Q: What does r2SCAN meta-GGA give for the (11-1) surface of Fe3Ga4 (C2/m)?
A: The specific surface energy is 1.45 J m⁻².

Q: What does r2SCAN meta-GGA give for GaZr₄Sn₃Te₂S₂ (P-42m)?
A: The formation energy is -0.93 eV/atom.

Task: estimate the r2SCAN meta-GGA result for the Ni₄GeP (114) surface (Pnma) (spin polarization neglected).
Answer: specific surface energy 1.27 J m⁻²

Q: What does r2SCAN+rVV10 give for PbBi₂S₄ (P-6)?
A: The atomic volume is 25.5 A^3/atom.
Experimentally, PbBi2S4 (Pnma) has a volume of 25.03 Å³/atom (diffraction).

Task: estimate the r2SCAN meta-GGA result for Cs₁₈Ti₄O₁₇ (P2₁/c).
Answer: bulk modulus K 25 GPa

Q: What does r2SCAN meta-GGA give for NaMoO3F (P21/m)?
A: The magnetization M is 0.00 Bohr magnetons per atom.

Task: estimate the RPBE result for the Ti₂CuAu₃In₂ (112) surface (P-4m2).
Answer: ΔE_H (RPBE) -0.21 eV

Q: What does r2SCAN+rVV10 give for Sr₄Th₈Sn₃Bi₄Sb₅ (P3m1)?
A: The energy above the convex hull of competing phases is 17 meV atom⁻¹ and the density of states at the Fermi level is 0.20 per eV per atom.

Task: estimate the r2SCAN meta-GGA result for CdGa₃₂Al₃N₃₆ (P3).
Answer: formation energy -0.68 eV/atom

Task: estimate the r2SCAN meta-GGA result for TiNbRh₂ (I4/mmm).
Answer: density ρ 9.44 g/cm³, energy above the convex hull of competing phases 92 meV atom⁻¹, cohesive energy per atom 6.07 eV/atom and density of states at the Fermi level 0.97 per eV per atom

Q: What does r2SCAN+rVV10 give for Li2MgB4C4 (C2/m)?
A: The formation energy is -0.34 eV/atom.

Q: What does r2SCAN meta-GGA give for BaPd₂Hg₂ (I4/mmm)?
A: The atomic volume is 24.6 A^3/atom.

Q: What does r2SCAN meta-GGA give for a neutral vacancy on the Ta sublattice in wolframite-type GaTaO₄?
A: The total magnetic moment difference (cell with one vacancy minus perfect cell) is 1 μ_B.

Q: What does r2SCAN meta-GGA give for TiPd₄Zn₃ (I4/mmm)?
A: The magnetization M is 0.00 Bohr magnetons per atom.

Task: estimate the r2SCAN meta-GGA result for BaSiO3 (P212121).
Answer: density ρ 4.41 g/cm³, energy above the convex hull of competing phases 15 meV atom⁻¹ and cohesive energy per atom 6.25 eV/atom
In the lab, it shows a density of 4.4 g/cm³.

Q: What does r2SCAN+rVV10 give for HfTa₂O₃(PO₄)₂F₂ (P2₁)?
A: The atomic volume is 14.6 A^3/atom.

Q: What does r2SCAN meta-GGA give for an interstitial H atom in InAl₃O₆ (R3)?
A: The lattice volume expansion due to a single hydrogen interstitial is 7.4 Å^3 and the net cell magnetic moment change ΔM for one added H atom is 0.00 μ_B.

Q: What does DD-r2SCANH with spin-orbit coupling give for KNaTe (Pnma)?
A: The computed VBM–CBM gap is 3.66 eV.

Q: What does r2SCAN meta-GGA give for Ir₅Si₃ (P6₃/mmc)?
A: The magnetization M is 0.00 Bohr magnetons per atom.

Task: estimate the r2SCAN meta-GGA result for the (100) surface of Zr4N5H (I4).
Answer: specific surface energy 1.68 J m⁻²

Q: What does r2SCAN meta-GGA give for the K2NiF4-type Sr₂FeO₄ (001) surface?
A: The workfunction is 2.54 eV.

Q: What does r2SCAN+rVV10 give for MgBe₁₂C₅N₂ (I-4m2)?
A: The formation energy is -0.51 eV/atom.

Q: What does r2SCAN meta-GGA give for SrCaHo₂Sb₂Se₂ (I4/mmm)?
A: The shear modulus is 38 GPa and the E is 93 GPa.

Task: estimate the a learned potential, on slabs that it relaxed and DFT didn't result for CsCuSnSe₃ (Cmcm).
Answer: Wulff-averaged surface energy from slabs optimized by a machine learning interatomic potential without DFT relaxation 0.29 J m⁻², fractional contribution of the dominant facet family to the Wulff surface area, using MLFF-relaxed rather than DFT-relaxed slabs 47 %, flatness of the Wulff construction from slabs optimized with a machine-learned interatomic potential and not with DFT 1.07, Wulff shape elongation (MLIP-relaxed slabs, no DFT relaxation) 1.29 and equilibrium morphology sphericity (slabs optimised by ML potential, not by DFT) 0.91

Task: estimate the r2SCAN meta-GGA result for the Ni₁₁Pd₆Au₄ (001) surface (C2/m).
Answer: workfunction 5.05 eV

Task: estimate the r2SCAN meta-GGA result for defect stannite ZnGa₂S₄.
Answer: magnetization M 0.00 Bohr magnetons per atom

Task: estimate the r2SCAN meta-GGA result for K2Zn3H8 (Pc).
Answer: formation energy -0.16 eV/atom

Q: What does r2SCAN meta-GGA give for the Y₂Ru₃Ir (11-23) surface (R-3m)?
A: The specific surface energy is 2.07 J m⁻².

Task: estimate the r2SCAN meta-GGA result for MgRh₂Pb (Pmma).
Answer: formation energy -0.28 eV/atom

Task: estimate the HSE06+D3 result for BiTi₆S₁₃F (R3).
Answer: computed VBM–CBM gap 1.53 eV

Q: What does r2SCAN+rVV10 give for Nd₅Zn₄Cl₂ (I4/mmm) (remark: 4f moments left out; the magnetic order is undecided)?
A: The site magnetic moment (max.) is 0.08 μ_B, the net magnetization is 0.02 T, the magnitude of the spin polarization at the Fermi level is 10 % and the energetic preference for ferromagnetism over the lowest-lying alternative ordering is 2 meV per magnetic atom.

Q: What does r2SCAN meta-GGA give for Ca₃Mg₂WSi₂O₁₂ (I4₁/acd)?
A: The density ρ is 4.30 g/cm³, the energy above the convex hull of competing phases is 59 meV atom⁻¹ and the cohesive energy per atom is 6.11 eV/atom.